DFT-r2SCAN run on Sc3Zr5Co4Si8 (space group Pm) finished: total magnetic moment per atom = 0.1 μB/atom
DFT-r2SCAN run on hexagonal GaIrY (space group #189), non-spin-polarized finished: bulk modulus K = 130 GPa
DFT-HSE06 run on tetragonal HfCaN2 (space group #141) finished: volume per atom = 13 Å3/atom
the free ion's multiplets run on hexagonal Bi5ZrSm3 (space group #193) finished: free-ion μ_eff of the f ion at 300 K = 1.6 μ_B
DFT-r2SCAN run on hexagonal MgBaSi (space group #194) finished: volume per atom = 31 Å3/atom; vs experiment: MgBaSi (P4/nmm): volume 27.88 Å³/atom (diffraction)
r²SCAN+rVV10 run on tetragonal TcKCl6 (space group #82) finished: density ρ = 2.70 g/cm^3, E_hull (compound itself excluded from the hull) = 56 meV/atom, cohesive energy = 3.19 eV atom⁻¹
DFT-HSE06 run on TlLuS2 (space group R-3m) finished: calculated minimum direct energy gap = 3.25 eV
an optimally tuned hybrid (PBE-based, with a spin-orbit correction) run on tetragonal ZnBa3ON2 (space group #123) finished: offset of the lowest direct gap above the band gap, calculated with the optimally tuned hybrid = 0.00 eV
a learned potential, which relaxed it where DFT didn't run on monoclinic FeCuCa2O4 (space group #14) finished: volume after relaxation with a machine-learning potential only = 13.66 Å3/atom, formation energy of the structure optimised solely with a machine-learnt potential = -2.206 eV atom⁻¹, ML-predicted energy above hull at the ML-relaxed geometry = 117 meV/atom
DFT-r2SCAN run on monoclinic LiKP2O6 (space group #4) finished: density ρ = 2.38 g/cm^3, E_hull (compound itself excluded from the hull) = 29 meV/atom, cohesive energy = 5.06 eV atom⁻¹
DFT-HSE06 run on RbY2CuS4 (space group Cmcm) finished: calculated energy gap = 1.9 eV
DFT-r2SCAN run on orthorhombic CuCs2O2 (space group #71) (remark: the magnetic order is undecided) finished: maximum local magnetic moment = 0.40 μ_B, saturation magnetization = 0.00 T
PBEsol against the same mixture run on orthorhombic Ir2Si (space group #62), compare: mixture finished: energy above the competing phase assemblage at the GGA-PBEsol level = 32 meV/atom
DFT-r2SCAN run on trigonal Bi2Sn (space group #164) finished: calculated energy gap = 0.0 eV
r²SCANh run on hexagonal PtLaAs (space group #194) finished: ΔHf = -1.6 eV atom⁻¹
DFT-r2SCAN run on cubic CuK2IO6 (space group #225) finished: density ρ = 4.94 g/cm^3, E_hull (compound itself excluded from the hull) = 161 meV/atom, cohesive energy = 3.21 eV atom⁻¹, density of states at the Fermi energy = 0.43 per eV per atom
r²SCAN+U run on orthorhombic BiSrO2Cl (space group #63) finished: volume per atom = 20 Å3/atom
DFT-r2SCAN run on hexagonal Rh6CrV (space group #194) finished: ΔHf = -0.3 eV atom⁻¹
a Pourbaix diagram (r²SCAN, with tabulated energies of ions and oxides) run on ScZrGe2 (space group Amm2), pH: 7 finished: Gibbs free energy relative to the stable Pourbaix phases at 1.23 V and pH 7 = 6.95 eV atom⁻¹, atomic fraction lost to dissolution or gas evolution at pH 7 and 1.23 V (excluding O and H) = 0.0 %, volume ratio of oxygen-containing solid products to the parent phase at pH 7 and 1.23 V = 1.6
GW (G₀W₀@r²SCAN) run on hexagonal BeLiKF4 (space group #173) finished: calculated energy gap = 12.2 eV
DFT-r2SCAN run on hexagonal PtCe2As2 (space group #194) finished: ΔHf = -1.5 eV atom⁻¹
DFT-HSE06 run on AgCuI2 (space group I-42d) finished: calculated energy gap = 2.4 eV
r²SCAN+U run on orthorhombic Fe2LiF5 (space group #63) finished: volume per atom = 13 Å3/atom
DFT-r2SCAN run on hexagonal Zr4Hf5C (space group #194) finished: density ρ = 9.99 g/cm^3, density of states at the Fermi energy = 1.16 per eV per atom
DFT-PBE run on orthorhombic RuFe2Mn3As3 (space group #38) finished: total magnetic moment per atom = 1.4 μB/atom
DFT-HSE06 run on monoclinic NaAsTeSe (space group #9) finished: calculated minimum direct energy gap = 0.95 eV
DFT-r2SCAN run on rhombohedral Bi3Sn3Pt2 (space group #148) finished: volume per atom = 28 Å3/atom
r²SCAN+rVV10 run on rhombohedral BaMnB2O6 (space group #148) finished: calculated energy gap = 2.5 eV
r²SCAN+U run on Mn3F8 (space group P-1) finished: density ρ = 3.80 g/cm^3, E_hull (compound itself excluded from the hull) = 34 meV/atom
r²SCAN+rVV10 run on SrHf2O4F2 (space group C2/c) finished: ΔHf = -3.9 eV atom⁻¹
DFT-PBE run on BiVO4 (space group I4/mcm) finished: ΔHf = -1.9 eV atom⁻¹
DFT-r2SCAN run on Bi2MoO6 (space group Cmce) finished: density ρ = 8.41 g/cm^3, E_hull (compound itself excluded from the hull) = 59 meV/atom, cohesive energy = 4.71 eV atom⁻¹; vs experiment: Bi2MoO6 (γ''): density 7.85 g/cm³ (X-ray density, X-ray diffraction)